[DD-r²SCANH with spin-orbit coupling] Ag2CdGeTeSe3 (P1, triclinic): computed Eg = 1.1 eV
[DFT (r2SCAN)] Pb2MgO5 (Cmcm, orthorhombic), (110) facet: ionization potential (IP) = 6.9 eV
[r²SCAN+D4] 1T-titanium ditelluride: atomic volume = 28 Å³ per atom; vs lab value: volume 26.76 Å³/atom (diffraction)
[r²SCAN+rVV10] LiCaSb (P4/nmm, tetragonal), (111) facet: surface energy σ = 0.7 J/m2
[RPBE] MnNi4Zn3 (R-3m), (01-18) surface: DFT-RPBE adsorption energy E_ads of H = -0.56 eV, DFT-RPBE adsorption energy E_ads of S = -2.03 eV, difference in energy of adsorption (H minus S) at the GGA-RPBE level = 1.48 eV
[r²SCAN+rVV10] AgZnGaSe3 (C2221), (100) surface: surface energy σ = 0.6 J/m2
[hybrid DFT (HSE06)] Gd7Sc8RuO16 (Pm): computed Eg = 0.0 eV
[hybrid DFT (HSE06)] BaLaGaO4 (P212121, orthorhombic): atomic volume = 15 Å³ per atom; vs lab value: volume 15.42 Å³/atom (diffraction)
[DFT (r2SCAN)] Zr2TiO6 (P21/c, monoclinic): D_calc = 5.18 g cm⁻³, signed distance to the hull of all other phases (positive above) = 47 meV atom⁻¹, cohesive energy Ec = 7.23 eV/atom
[learned potential, on a structure that it relaxed and DFT didn't] HfTaC2 (R-3m), (10-14) surface, slab: large: adsorption energy of CO predicted by a machine-learned interatomic potential on its own optimized structure, with no DFT optimization = -0.662 eV
[r²SCAN+rVV10, without spin-orbit coupling, over all directions] tin selenohypodiphosphate (P21/c, monoclinic): conduction-band effective mass = 0.58 m_e
[r²SCAN+rVV10] stannite-type silver zinc tin sulfide, (110) facet, against: GaAs: semilocal IP = 6.13 eV, electron affinity at the semilocal level = 5.48 eV
[DFT (r2SCAN)] lanthanum zirconate pyrochlore: E_form = -3.8 eV/atom; vs lab value: formation enthalpy -4102 kJ/mol (powder, 298 K, high-temperature oxide melt drop solution calorimetry)
[r²SCAN+rVV10] BaCuSb2 (Cmcm, orthorhombic), (131) facet: work function = 3.7 eV
[DFT (r2SCAN)] Ca8Ta11SbO38 (P2, monoclinic), (100) facet (remark: may be polar): surface energy σ = 1.3 J/m2
[DFT (r2SCAN)] Tb (Fm-3m), no spin: atomic volume = 32 Å³ per atom; vs lab value: Tb (P63/mmc): volume 31.97 Å³/atom (diffraction)
[r²SCAN+rVV10] CaTl2Bi (P4/mmm, tetragonal): bulk modulus B = 38 GPa
[hybrid DFT (HSE06)] indium gallium zinc oxide (R3m, rhombohedral): atomic volume = 12 Å³ per atom
[DFT (r2SCAN)] thorium tetraboride (P4/mbm, tetragonal): atomic volume = 11 Å³ per atom; vs lab value: volume 10.83 Å³/atom (diffraction)
[DFT (r2SCAN)] Rb3Ge4 (Immm, orthorhombic), (001) facet (remark: on (001), C next to Rb, H to Ge and Rb): ΔE‡_diss(CH4*, r²SCAN) = 1.72 eV, r2SCAN activation energy for CH4 dissociation from the gas phase = 1.631 eV, r²SCAN co-adsorption energy of adjacent CH4 fragments = 1.56 eV, CH4 dissociation TS energy (r2SCAN) = 1.63 eV
[DFT (r2SCAN)] rhombohedral aluminium carbide (R-3m, rhombohedral): electron density-of-states effective mass = 0.99 m_e, density of states effective mass of holes mdh = 3.97 m_e, smallest splitting between the lowest and next conduction bands near the conduction band minimum = 1.11 eV, electron effective mass in the lightest direction = 0.28 m_e, electron effective mass in the heaviest direction = 1.15 m_e, splitting between the spin-up and spin-down conduction band minima = 0.00 eV
[a hybrid's calculation of manganese's light (HSE06 ΔSCF on r²SCAN+U's structure, scaled to measurement)] calcium magnesium oxide (R-3m, rhombohedral): photon energy of Mn(II) emission = 1.708 eV
[the study of a defect (r²SCAN, along one configuration coordinate)] ordered CuAlSe1.5S0.5 (C2, monoclinic), As substitutional on Se: RT width of the acceptor PL band = 0.20 eV
[r²SCAN+rVV10] Ba4Pd (P2/m, monoclinic): largest atom-resolved magnetic moment = 0.02 μB, saturation magnetization = 0.01 T, abs((N_↑ − N_↓)/(N_↑ + N_↓)) at EF = 8 %
[BEEF-vdW] TaO (Pm-3m), compare: mixture: E_f (BEEF-vdW) = -1.911 eV/atom, formation energy uncertainty from the BEEF-vdW ensemble = 0.235 eV/atom, uncertainty in the energy above the competing-phase mixture = 38 meV atom⁻¹, fraction of the ensemble in which it is lower in energy than the mixture of competing phases = 24 %
[DFT (r2SCAN)] Li2CdTiO4 (I-42m): G-modulus = 30 GPa, modulus of elasticity in tension = 79 GPa
[DFT (r2SCAN)] LiIn(CO3)2 (R-3, rhombohedral), (0001) facet: surface energy σ = 0.4 J/m2
[DFT (r2SCAN)] sodium metazirconate (C2/m, monoclinic), (10-1) facet: ionization potential (IP) = 5.2 eV
[DFT (r2SCAN)] Eu3Pb7 (Cmmm): largest atom-resolved magnetic moment = 6.89 μB, saturation magnetization = 0.00 T, abs((N_↑ − N_↓)/(N_↑ + N_↓)) at EF = 0.00 %, ferromagnetic stabilization energy relative to the lowest competing magnetic order = -23 meV per magnetic atom
[DFT (PBEsol)] Ta3AsTe3 (P63/m, hexagonal), (10-10) facet: work function = 4.7 eV
[DFT (r2SCAN)] BaGaGe (P63/mmc, hexagonal), (11-28) facet: work function = 3.1 eV
[DFT (r2SCAN)] Ca2Pt6Ge (C2/m, monoclinic), (001) facet: work function = 4.9 eV